When tetragonal manganese orthotitanate [No. 95] (gap: HSE06, wavelength: 589, thickness: 500) is calculated with r2SCAN+U with independent particles and HSE06's gap, the variation of the optical absorption onset with polarisation is 0.09 eV, the abs. coeff. (589 nm) is 0.00 per μm, the maximum theoretical power conversion efficiency (PCE) of a solar absorber layer 500 nm thick is 4.0 %, the IPA optical dielectric constant is 4.61 and the reciprocal dispersive power is 13.4.
When tetragonal intermetallic Mn2Pd6Cu [No. 136] is calculated with r2SCAN, the mass per unit volume is 10.33 g/cm^3, the energy relative to competing phases is 3 meV atom⁻¹, the E_coh per atom is 4.22 eV atom⁻¹ and the D(E_F) is 0.32 per eV per atom.
We ran HSE06 on rhombohedral HgAl2Se2 (mercury aluminum selenide) [No. 166] and found that its calculated smallest direct band-gap energy E_g,dir is 1.83 eV and its calculated band-gap energy (incl. SOC) is 1.76 eV.
We ran PBEsol on tetragonal Ti5Si4 (titanium silicide) [No. 92] and found that its calculated E_gap is 0.00 eV.
When orthorhombic Ba2MnO4 (barium manganese oxide) [No. 62] is calculated with r2SCAN, the mass per unit volume is 5.64 g/cm^3, the energy relative to competing phases is 78 meV atom⁻¹ and the E_coh per atom is 5.27 eV atom⁻¹.
We ran r2SCAN on orthorhombic CuCaBa4Si8B4O28 [No. 42] and found that its average volume per atom is 13.2 Å3/atom.
When orthorhombic distrontium germanide is calculated with r2SCAN, the heat of formation is -0.65 eV atom⁻¹.
We ran the study of a defect (r2SCAN, against HSE06's band edges) on Cu_{i} in tetragonal Ga2MgGeN4 [No. 121] and found that its energy of formation of the defect with the Fermi energy at the gap centre, in the growth limit that favours it is 3.61 eV and its interstitial E_f at E_F = E_g/2 (elemental chemical potential) is 3.56 eV.
When tetragonal intermetallic Fe3Ni13 [No. 123] is calculated with r2SCAN, the transport spin polarisation P_t (negative for minority spin) is 76 %, the smallest principal value of the plasma frequency tensor is 5.98 eV, the max. eigenvalue of the ω_p tensor is 6.11 eV, the resistivity–mean free path product is 9.2 10⁻¹⁶ Ω m², the best-axis resistivity scaling figure of merit ρ_0 × λ is 8.4 10⁻¹⁶ Ω m² and the highest ρλ among the transport axes is 11.3 10⁻¹⁶ Ω m².
We ran r2SCAN on tetragonal Sc2Co5GaB2 (scandium cobalt gallium boride) [No. 127] and found that its heat of formation is -0.47 eV atom⁻¹.
When the (100) face of tetragonal Zr5TaSi4 (zirconium tantalum silicide) [No. 83] is calculated with r2SCAN+rVV10, the surface energy γ is 2.37 J/m^2.
We ran r2SCAN on V_{N}^{0} in monoclinic Zr5TaN6 (zirconium tantalum nitride) [No. 12] and found that its vacancy-induced change in total magnetic moment is 0.00 μ_B.
We ran r2SCAN on the (010) surface of ZnBeGe2N4 [Pc] and found that its surface energy γ is 1.97 J/m^2.
When hexagonal Ca10Si3O24S3F2 [No. 174] is calculated with r2SCAN, the total magnetic moment per atom is 0.00 μB/atom.
We ran r2SCAN on orthorhombic intermetallic Y3MgIn [No. 63] (remark: the magnetic order is undecided) and found that its total magnetic moment per atom is 0.25 μB/atom.
We ran r2SCAN on cubic Cu3Ru4O12 (copper ruthenium oxide) [No. 204] and found that its bulk modulus B_0 is 241 GPa.
We ran DD-r2SCANH with spin-orbit coupling on tetragonal Cs2HgO2 (cesium mercury oxide) [No. 139] and found that its calculated E_gap is 4.95 eV.
When rhombohedral Y2Ba9Si6O24 [No. 148] is calculated with an optimally tuned hybrid (PBE-based, with a spin-orbit correction), the calculated difference between the minimum direct gap and the fundamental gap with the optimally tuned hybrid functional is 0.13 eV.
We ran r2SCAN on the (101) surface of Sc2Ti3Ge4 [Pnma] and found that its work function Φ is 3.95 eV.
When the (210) face of orthorhombic TaCoGe (tantalum cobalt germanide) [No. 62] is calculated with r2SCAN, the meta-GGA (r2SCAN) adsorption energy for *H is -0.93 eV, the adsorption energy of OH calculated with the r²SCAN functional is -1.21 eV and the E_ads(H) − E_ads(OH) (r²SCAN) is 0.28 eV.
When Ti3Cl [Cmcm] (no spin) is calculated with r2SCAN, the calculated E_gap is 0.00 eV.
When N_{i} in tetragonal intermetallic Fe4Pt [No. 87] is calculated with r2SCAN, the E_bind (single N interstitial) is -0.73 eV, the relaxation volume of one N interstitial is 8.7 Å^3 and the N-induced change in net cell magnetic moment (one atom added) is 0.02 μ_B.
We ran r2SCANh on triclinic Cd8Be8Si16As31P [No. 1] and found that its heat of formation is -0.23 eV atom⁻¹.
We ran r2SCAN+rVV10 on gamma′-gallium(II) selenide and found that its bulk modulus B_0 is 32 GPa. Experiment gives GaSe (P-6m2) a bulk modulus of 35.5 GPa (synchrotron X-ray diffraction in a diamond anvil cell).